HfSnPtS$_6$ (P3m1, no. 156) was studied in DFT-r2SCAN, where its hole effective mass m$_h$* harmonically averaged over directions equals 1.357 m_0. Within DFT-PBEsol, CsAgAsCl$_6$ (C2, no. 5) (uniaxially strained by +1% along [001], zero transverse strain) is found to have a lowest zone-centre optic mode frequency (negative when imaginary) of 26.62 1/cm. Within DFT-HSE06, CaLa$_2$ZrO$_6$ (R3, no. 146) is found to have a computed E$_g$ of 6.02 eV. Within rSCAN, CuAl (Pm$\bar{3}$m, no. 221) (+2.4% biaxial strain parallel to (001)) is found to have a mean density of states in a window of roughly ±0.2 eV centred on E$_F$ of 0.267 states/eV per atom, an average Fermi velocity of 9.592 10⁵ m/s and an average in-plane stress (tensile positive) of -1.333 GPa. Ta5Sn (Cmmm) was studied in r²SCAN+SOC, where its mean density of states in a window of roughly ±0.2 eV centred on E$_F$ equals 0.651 states/eV per atom. Within evGW0@r²SCAN, AlBNP (Pmc2$_1$, no. 26) (+1.5% biaxial strain parallel to (100)) (remark: doubtful: the pseudopotential, basis or grid may have caused an error) is found to have a computed minimum vertical band gap of 2.232 eV. Within DFT-PBEsol, Zr$_5$Mo (C2/m, no. 12) (+2.4% biaxial strain parallel to (001)) (remark: without LO-TO splitting) is found to have a highest phonon wavenumber at q = 0 (without LO–TO splitting) of 189 1/cm. Cu$_4$SnSiS$_6$ (Cm, no. 8) (-3.6% biaxial strain parallel to (001)) was studied in r²SCAN+D3(BJ), where its computed minimum vertical band gap equals 0.610 eV. Measurements on unstrained Cu2Sn0.5Si0.5S3 (alloy, Cc) find a band gap of 1.4 eV. Within DFT-r2SCAN, Pb$_4$HgS$_2$Se$_3$ (R3m, no. 160) is found to have a heat of formation of -0.42 eV per atom. ScNi$_2$Ga$_2$ (I4/mmm, no. 139) was studied in SevenNet-0 (machine-learned potential), where its volume per atom equals 15.3 Å3/atom. Within DFT-HSE06, BaCuF$_4$ (P4/mbm, no. 127) is found to have a crystallographic density D$_x$ of 4.636 g/cm3, an average nearest-neighbour interatomic distance of 2.025 angstrom, an a-axis length of 5.940 angstrom, a c-axis lattice parameter of 5.622 angstrom and an avg. NN distance at the Ba site (6 neighbors) of 2.678 angstrom. Within r²SCAN+D3(BJ)-ATM, LaBi$_2$O$_4$Br (P4/mmm, no. 123) (+0.8% axial strain in the [100] direction) is found to have a strain-induced change in total energy of 0.437 meV per atom and a uniaxial stress σ (positive in tension) of 0.958 GPa. YSc$_3$C$_2$ (R$\bar{3}$m, no. 166) was studied in DFT-PBEsol, where its second-order elastic constant C$_{33}$ equals 114.1 GPa, its second-order elastic constant C$_{44}$ equals 17.38 GPa, its ω$_{max}$(Γ) of the simulation cell equals 558.8 1/cm, its formation energy referenced to the R$\bar{3}$m phases of Y$_2$C and Sc$_2$C equals 16.85 meV per atom, its Poisson's ratio (Voigt–Reuss–Hill average) equals 0.289 and its aggregate compressional wave velocity V$_P$ equals 5.791 km s⁻¹. Within PBE0, wurtzite cadmium oxide (+1% axial strain in the [1$\bar{1}$00] direction) is found to have a computed E$_g$ of 1.76 eV. Experiment gives unstrained CdO (Fm-3m) an optical gap of 2.5 eV. Within SevenNet-0 (machine-learned potential), TaNbCo2Ge2 (P-4m2) is found to have a formation energy referenced to the F$\bar{4}$3m phases of NbCoGe and TaCoGe of -2.462 meV per atom. InGa$_2$AlSb$_4$ (I$\bar{4}$, no. 82) (+2% axial strain in the [110] direction) was studied in r²SCAN+SOC, where its volume per atom equals 30.8 Å3/atom. LiAgF2 (R-3m) was studied in BEEF-vdW, where its volume per atom equals 13.0 Å3/atom. Zn$_2$SnSiN$_4$ (I$\bar{4}$, no. 82) (-1% biaxial strain parallel to (001)) was studied in DFT-HSE06, where its computed E$_g$ equals 2.83 eV. Hf$_4$CoAl (I422, no. 97) was studied in PET-OMat-S (machine-learned potential), where its volume per atom equals 19.0 Å3/atom. Within HSEsol, CoC$_2$N$_2$S$_2$ (C2/m, no. 12) (at p = 2 GPa) is found to have a largest on-site spin moment of 2.547 Bohr magnetons. Experimentally, CoC2N2S2 (C2/m) at ambient pressure has an ordered moment of 3.018 μB (for Co, 1.5 K, powder neutron diffraction). CaNi2Zn2 (I4/mmm) was studied in DFT-r2SCAN, where its crystallographic density D$_x$ equals 5.927 g/cm3, its average nearest-neighbour interatomic distance equals 2.494 angstrom, its a-axis length equals 4.006 angstrom, its c-axis lattice parameter equals 10.07 angstrom and its avg. NN distance at the Ni site (5 neighbors) equals 2.400 angstrom. MgSc$_2$N (R$\bar{3}$m, no. 166) was studied in MS2, where its mean density of states in a window of roughly ±0.2 eV centred on E$_F$ equals 0.641 states/eV per atom and its average Fermi velocity equals 2.736 10⁵ m/s. YTa$_3$Al$_8$ (R3m, no. 160) (fixed YZr$_3$Al$_8$ cell) was studied in DFT-r2SCAN, where its mean density of states in a window of roughly ±0.4 eV centred on E$_F$ equals 0.481 states/eV per atom. HgGaSe2 (R-3m) was studied in vdW-DF-C09, where its heat of formation equals -0.40 eV per atom. Within DFT-PBEsol, AuCuF$_6$ (R$\bar{3}$, no. 148) is found to have a volume per atom of 14.1 Å3/atom. Within PET-MAD-S 1.6 (machine-learned potential), SnTiF$_6$ (Fm$\bar{3}$m, no. 225) is found to have a lowest zone-centre optic mode frequency (negative when imaginary) of -35.05 1/cm. Within DFT-HSE06, Ga$_2$SiTe (I$\bar{4}$2d, no. 122) (uniaxially strained by +2% along [001], zero transverse strain) is found to have a computed minimum vertical band gap of 1.558 eV. Within DFT-PBEsol, Y$_2$AgGe (Amm2, no. 38) is found to have a mean density of states in a window of roughly ±0.2 eV centred on E$_F$ of 0.753 states/eV per atom, an average Fermi velocity of 2.667 10⁵ m/s, a Hill shear modulus of 40.98 GPa, a Young's modulus (Voigt–Reuss–Hill average) of 104.6 GPa, a Poisson's ratio (Voigt–Reuss–Hill average) of 0.276 and an aggregate compressional wave velocity V$_P$ of 4.556 km s⁻¹. SrMg$_2$Lu (P4/mmm, no. 123) was studied in DFT-PBEsol, where its volume per atom equals 29.6 Å3/atom. Within DFT-r2SCAN, trigonal barium disilicide (P$\bar{3}$m1, no. 164) (-2.25% biaxial strain parallel to (11$\bar{2}$0)) (remark: doubtful: two programs disagree under PBEsol) is found to have an electron-phonon resistivity at 300 K of 28.7 μΩ cm. ScGaCo2 (I4/mmm) was studied in DFT-PBEsol, where its volume per atom equals 12.7 Å3/atom. AgCo$_2$Al$_3$ (P4/mmm, no. 123) was studied in DFT-PBEsol, where its volume per atom equals 12.8 Å3/atom.